rhombohedral ZnSiN2 (zinc silicon nitride) in R3m, No. 160, at 15 gigapascals by DFT-LDA -> theoretical smallest direct gap 1.180 eV
SiGe in C2/m, +1.5% biaxial strain in the (100) plane by GW (G0W0@PBE) -> theoretical smallest direct gap 0.897 eV
tetragonal ordered In0.5Al0.5P in P-4m2, No. 115, +0.5% biaxial strain parallel to (001) by B3PW91 -> theoretical smallest direct gap 2.773 eV; vs expt.: In0.5Al0.5P (zincblende random alloy, F-43m): smallest direct gap 2.6 eV (film, low-temperature optical absorption)
KCaCO3F in P-6m2, -2.4% biaxial strain in the (0001) plane by HSE06@PBE -> theoretical smallest direct gap 6.273 eV
cubic SiC7 in P-43m, No. 215 by GW (G0W0@PBEsol) -> theoretical smallest direct gap 3.960 eV
hexagonal ordered W0.5Mo0.5Te2 in P-6m2, No. 187 by r2SCAN+rVV10 -> theoretical smallest direct gap 1.006 eV
tetragonal silicon disulfide, +1.6% biaxial strain parallel to (001) by revPBE+D3(BJ) (remark: doubtful: it relaxed to a cell whose proportions differ from the given one's by over 8%) -> theoretical smallest direct gap 2.861 eV
monoclinic ordered Sn0.75Si0.25O2 in P2/m, No. 10, at 5 gigapascals by r2SCAN meta-GGA -> theoretical smallest direct gap 2.474 eV
Cs2LiBiCl6 in P4/mmm by r2SCAN meta-GGA -> theoretical smallest direct gap 1.704 eV
orthorhombic KBiHf2O6 in Pmm2, No. 25, at 5 gigapascals by HSE06@PBE -> theoretical smallest direct gap 5.179 eV
orthorhombic PbGeO4 in Pmn21, No. 31, in the SnGeO4 lattice by DFT (PBEsol) -> theoretical smallest direct gap 0.775 eV
W2HfS4Se2 in Cm by DFT (PBE) -> theoretical smallest direct gap 0.337 eV